DFT results

r²SCAN-L predicts that CuBi2PtO6 (R3) has a magnetization M of 0.10 Bohr magnetons per atom.
DFT-r2SCAN gives an isolated sheet of CdSn5O6 (+0.8% biaxial strain in its plane) a mean nearest-neighbor separation of 2.166 Å, a thickness t measured between outermost atomic centres of 2.346 Å, a shortest Cd nearest-neighbour distance of 2.185 Å and a distance from cadmium to the furthest atom in its first coordination sphere of 2.215 Å.
rVV10 predicts that W5AlN6 (P3m1, #156) has a DOS near EF (about ±0.4 eV) of 0.565 states/eV per atom.
DFT-r2SCAN gives SrMgAg5 (I-4m2) (+1% biaxial strain in the (001) plane) a mean atomic volume of 20.9 Å^3/atom.
PET-MAD-S 1.6 (machine-learned potential) gives Hf2PdAs4 (P-4m2, #115) a K0 of 122 GPa.
PET-MAD-S 1.6 (machine-learned potential) gives TaW4MoN6 (P3m1) a mean atomic volume of 12.0 Å^3/atom.
M06-2X predicts that C2Cl4N3P (Cmcm, #63) has a calculated Eg of 7.56 eV.
DFT-PBEsol predicts that TaRh3 (P63/mmc) (on the lattice of TaCo3) has a DOS near EF (about ±0.2 eV) of 0.452 states/eV per atom, a GH of 299.0 GPa, a Young's modulus (Voigt–Reuss–Hill average) of 786.0 GPa, a stiffness matrix element C11 of 1120 GPa, a stiffness matrix element C12 of 519.2 GPa and a stiffness matrix element C13 of 455.4 GPa.
HISS gives Cs2Rb2Mg4Sb3As (I4mm) (on the lattice of Cs2K2Mg4Sb3As) an effective mass of electrons of 0.30 m₀.
mBJ gives ZnIn2GeO6 (R3, #146) (-0.8% uniaxial strain along [0001]) a calculated Eg of 3.46 eV.
SevenNet-0 (machine-learned potential) gives Hf4Sb2AsP (P-3m1, #164) (remark: without LO-TO splitting) a highest optical phonon frequency at Γ of 324 cm-1.
MACE-MPA-0 (machine-learned potential) predicts that V7Ir (I4/mmm, #139) (remark: without LO-TO splitting) has a highest optical phonon frequency at Γ of 256 cm-1.
r²SCAN-L gives TaNbVN3 (P3m1, #156) (+1.5% biaxial strain in the (0001) plane) a DOS near EF (about ±0.2 eV) of 0.105 states/eV per atom.
DFT-HSE06 gives Mg4Sn3GeAs8 (P1, #1) (+1% uniaxial strain along [001]) a cell length a of 6.906 Å, a b lattice parameter of 7.250 Å, a cell length c of 8.615 Å, a density of 4.332 g/cm^3, a mean nearest-neighbor separation of 2.552 Å and a shortest Ge nearest-neighbour distance of 2.439 Å.
DFT (LDA) gives C2P2O6Te2 (C2/c, #15) (at 6 GPa) a DOS near EF (about ±0.4 eV) of 0.157 states/eV per atom.
DFT-HSE06 predicts that Pb2LiCuS2F2 (P-4m2, #115) (-1.2% biaxial strain in the (001) plane) has a mean atomic volume of 17.2 Å^3/atom.
DFT-PBEsol predicts that SiO2 (P4_2/mnm, #136) (on the lattice of GeO2) has an effective mass of electrons of 0.29 m₀. Measurements on SiO2 (amorphous) find an electron mass of 0.5 m_e (film, tunnelling effective mass, thermally grown thin oxide, Fowler-Nordheim tunnelling).
DFT (LDA) predicts that C4H6 (C2/m, #12) has a calculated Eg of 4.49 eV.
DFT-r2SCAN gives HfFePd6 (P4/mmm) (on the lattice of HfTiPd6) (remark: doubtful: the average over energy may be far from the value at the Fermi level itself, and can even change the other way) a DOS near EF (about ±0.4 eV) of 0.481 states/eV per atom.
BLYP predicts that face-centered cubic Ni has a magnetization M of 0.59 Bohr magnetons per atom. When it is measured, the saturation moment per atom is 0.62 μB (0 K).
DFT-PBEsol predicts that Rh4BiP3S4 (P1, #1) (P1 order with 42% unlike pairs) has a mh* (harmonic average over directions) of 0.453 m₀ and a configurational energy (R3 ordering taken as zero) of -8.482 meV/atom.
DFT-r2SCAN gives Hf4TeSe3 (Cc, #9) (Cc order with 38% unlike pairs) a mean atomic volume of 20.3 Å^3/atom.
r²SCAN+D3(BJ)-ATM gives C16H14IN3S2 (P1, #1) (at 3 GPa) a mh* (harmonic average over directions) of 7.087 m₀.
DFT-r2SCAN predicts that WMnFeGa (P4_222, #93) (at 5 GPa) has a relative change in volume ΔV/V0 of -1.875 %.
DFT-r2SCAN gives Cu2Au6In (Immm, #71) a cell length a of 3.673 Å, a b lattice parameter of 8.942 Å, a cell length c of 9.152 Å, a density of 15.73 g/cm^3 and a mean nearest-neighbor separation of 2.753 Å.
DFT-PBEsol predicts that SrMn2F6 (P-31m, #162) has a cell length a of 5.517 Å, a cell length c of 5.145 Å, a density of 3.813 g/cm^3 and a mean nearest-neighbor separation of 2.146 Å.
DFT-HSE06 gives Mn3Sn2 (Pnma, #62) (-2.25% biaxial strain in the (001) plane, other dimensions held) a DOS near EF (about ±0.4 eV) of 0.375 states/eV per atom, a near-EF spin polarization of -14.04 % and a largest on-site spin moment of 4.286 μ_B. In experiments on unstrained Mn3Sn2 (Pnma), the ordered moment is 3 μB (powder, for Mn, neutron diffraction at low temperature).
DFT-HSE06 gives 4H-ZnSe (P6_3mc, #186) (started as P63mc (form 2)) a calculated minimum direct band gap of 2.449 eV. Experiment gives ZnSe (F-43m) a band gap of 2.7 eV (p-type).
PET-MAD-S 1.6 (machine-learned potential) predicts that CaCdCu4O6 (Pmm2) (+1% biaxial strain in the (001) plane, other dimensions held) has a total energy per atom referenced to zero strain of 2.008 meV/atom and a half-trace of the in-plane stress tensor (compression negative) of 2.654 GPa.
DFT-PBEsol predicts that TaGe2 (Fddd, #70) has an enthalpy of formation of -0.10 eV atom⁻¹.
DFT-PBEsol predicts that Ir7Ag (Fmm2, #42) has an enthalpy of formation of 0.23 eV atom⁻¹.
revTPSS gives CdPbTeO6 (P312, #149) a DOS near EF (about ±0.2 eV) of 0.324 states/eV per atom.